Formula, Symmetry, Case, Functional, Remark, Formation energy [eV/atom], experiment
In3Al2P2Sb3, Imm2, -, PET-OMat-S (machine-learned potential), -, -0.16, -
RuCoAl2, P4/mmm, -, DFT (PBEsol), -, -0.61, -
SiSn, P3m1, -, DFT (PBEsol), -, 0.16, -
GaAlNP, Pmm2, -, r2SCAN meta-GGA, -, -0.60, -
IrInP, F-43m, -, r2SCAN meta-GGA, -, -0.04, -
WMo3Se8, Imm2, -, rev-vdW-DF2, -, -0.65, -
GeHf2C2Sn, P3m1, -, DFT (PBEsol), doubtful: it includes the strain energy of another functional's geometry, 0.14, -
LiCuTi4S8, F-43m, -, DFT (PBE), -, -1.27, -
BaSrGe2O6, P4/mmm, -, r2SCAN meta-GGA, doubtful: it includes the strain energy of another functional's geometry, -2.40, -
zinc-blende ZnSe, -, -, DFT-LDA, -, -0.66, formation enthalpy = -163 kJ/mol (stilleite)
NbMo3S7Se, Pm, -, DFT-LDA, doubtful: it includes the strain energy of another functional's geometry, -1.08, -
GaAl5Sb3As3, P3m1, -, r2SCAN meta-GGA, -, -0.37, -
fluorite-type cobalt disilicide, Fm-3m, -, DFT (PBEsol), -, -0.57, "formation enthalpy = -98.7 kJ/mol (powder, 298 K, Knudsen effusion mass spectrometry)"
Pb2SnS2Se, Cm, -, DFT (PBE), -, -0.50, -
Pd2NCl, P4_2, -, PET-MAD-S 1.6 (machine-learned potential), -, 0.31, -
Mg4TeSeS2, Cm, -, SevenNet-l3i5 (machine-learned potential), -, -1.21, -
ReFePdNi5, P4/mmm, -, MACE-MPA-0 (machine-learned potential), -, 0.03, -
InScSe2, I4/mcm, -, MACE-MPA-0 (machine-learned potential), -, -1.01, -
niobium(V) oxide, I4/mmm, -, DFT (PBE), -, -2.59, Nb2O5 (phase not stated): formation enthalpy = -442 kcal/mol
Ge2MnS4, -, ultrathin sheet, PET-OMat-S (machine-learned potential), doubtful: it includes the strain energy of another functional's geometry, -0.36, -
CoCd, P-6m2, -, DFT (PBEsol), -, 0.41, -
Rb2Co3ZrF12, R-3m, -, PBE+U, -, -3.01, -
TiW4, R-3m, -, DFT (PBEsol), -, -0.10, -
SnMoSe4, P2/m, -, SCAN, doubtful: it includes the strain energy of another functional's geometry, -0.30, -